Computed values

| Formula | Space group | Case | experiment | Method | Volume [Å³ per atom] |
|---|---|---|---|---|---|
| lithium disulfide (LiS) | P1̄, triclinic | - | - | TM | 17.3 |
| Rb₂CdZn₂O₄ | C2/m, monoclinic | - | - | MACE-MPA-0+D3(BJ) (machine-learned potential) | 16.2 |
| TlSrBr₃ | R3c, rhombohedral | - | - | r²SCAN+rVV10 | 37.9 |
| YZrIr2Al | I-4m2 | -1.2% uniaxial strain along [001] | - | mBEEF | 19.5 |
| Se₄O₉ | R3̄, rhombohedral | - | - | r²SCAN+D3(BJ) | 12.6 |
| AuGe2SiP4 | Fmm2 | - | - | SevenNet-0 (machine-learned potential) | 21.0 |
| stannite silver zinc tin sulfide | - | - | - | MS0 | 23.1 |
| NaGeCl3 | R3c | - | - | r2SCAN meta-GGA | 29.8 |
| InB₃N₂As₂ | Amm2, orthorhombic | - | - | MACE-MPA-0 (machine-learned potential) | 14.3 |
| Ti3AlCo4 | Im-3m | - | - | DFT (PBEsol) | 12.3 |
| 10H-silicon carbide | P3m1, trigonal | at 16 GPa | SiC (P3m1) at ambient pressure: volume 10.34 Å³/atom (diffraction) | HSEsol | 9.6 |
| YAlN₂ | I4̄2d, tetragonal | - | - | DFT (PBEsol) | 12.5 |